With PET-OMat-S (machine-learned potential), we obtain for Mg₄Ge₄Te₃SSe₄ (P1, #1) a ΔEf of -0.59 eV/atom. With PBE0, we obtain for Cd5SSeTe3 (Cm) (+1.5% biaxial strain in the (001) plane) a calculated lowest direct band-gap energy E_dir of 1.836 eV. With HSE, we obtain for Nb₃Ru₆Ti₂Al (Immm, #71) a ΔEf of -0.75 eV/atom. With mBEEF, we obtain for TiVMo2O6 (R3) (+2% uniaxial strain along [0001]) a N(E) within ~0.2 eV of EF of 0.272 states/eV per atom and a largest local magnetic moment (spin contribution) of 1.707 Bohr magnetons. With BLYP+D3(BJ), we obtain for CdSiO3 (R-3c) (on the lattice of ZnSiO3) a calculated band gap of 3.16 eV. Experimentally, unstrained CdSiO3 (P21/c) has a band gap of 5.1 eV (powder, 10 K, synchrotron UV-VUV luminescence excitation edge). With r²SCAN, we obtain for RuIrCo (Pmm2, #25) a net magnetization of 0.75 μB/atom. With HSE06+D3(BJ), we obtain for Sn₃S₂Te₄ (P3m1, #156) (uniaxially strained by +1.5% along [11-20]) a N(E) within ~0.2 eV of EF of 0.164 states/eV per atom. Calculations on FeCoB2 (Amm2) (+3% biaxial strain in the (100) plane) with GGA-PBEsol (remark: doubtful: a reported test of magnetic order or of stability may not show what is said of it) yield a net magnetization of 0.23 μB/atom. With LDA, we obtain for Sr₂Rh₂Co (Immm, #71) a N(E) within ~0.2 eV of EF of 1.079 states/eV per atom, a degree of spin polarisation around EF of -48.70 % and a largest local magnetic moment (spin contribution) of 1.419 Bohr magnetons. With LDA, we obtain for Mn₂Ir (C2/m, #12) (P = 9 GPa) a N(E) within ~0.2 eV of EF of 0.963 states/eV per atom. Calculations on MgCu2SiS2Se2 (C2) with GGA-PBEsol yield an electron effective mass of 0.17 m0. With HSE, we obtain for CoCuO₄ (I4₁md, #109) a ΔEf of -0.26 eV/atom.